Compound, Space group, System, Method, Remark, Result, expt.
HfSnSi₂CGe₃, "Cm, No. 8", -, DFT-PBEsol, without LO-TO splitting, highest Γ-point phonon frequency 706 cm⁻¹, -
Ti₂Rh, "I4/mmm, No. 139", -2.4% (001) biaxial strain, LAK, -, average band velocity magnitude at EF 4.549 10⁵ m/s; energy difference ΔE with respect to the unstrained lattice 16.98 meV per atom; ⟨σ∥⟩ (tension positive) -7.157 GPa, -
HfTiCu, "I4mm, No. 107", -, mBEEF, -, density of states within about 0.2 eV of the Fermi energy 0.540 states/eV per atom; average band velocity magnitude at EF 3.538 10⁵ m/s, -
Ti₂TaRe₃, "P3m1, No. 156", -, DFT-PBEsol, -, theoretical band-gap energy 0.00 eV, -
ordered Mg₀.₂₅Zn₀.₇₅Te, "Pm, No. 6", -, DFT-HSE06, -, theoretical minimum direct band gap 2.261 eV, "Mg0.25Zn0.75Te (alloy, F-43m): band gap = 2.4 eV (UV-vis-NIR transmittance)"
AlB₂N₃, "I4̄m2, No. 119", +1.5% (110) biaxial strain, PBEsol+D3(BJ), -, energy difference ΔE with respect to the unstrained lattice 5.694 meV per atom; ⟨σ∥⟩ (tension positive) 8.265 GPa, -
SnHg4Se2Te3, R3m, -, DFT-HSE06, -, density of states within about 0.2 eV of the Fermi energy 0.228 states/eV per atom, -
ScBiO3, Cc, +3% biaxial strain in the (100) plane, DFT-r2SCAN, -, cell volume per atom 14.4 Å^3/atom, unstrained ScBiO3 (C2): volume = 13.73 Å³/atom (diffraction)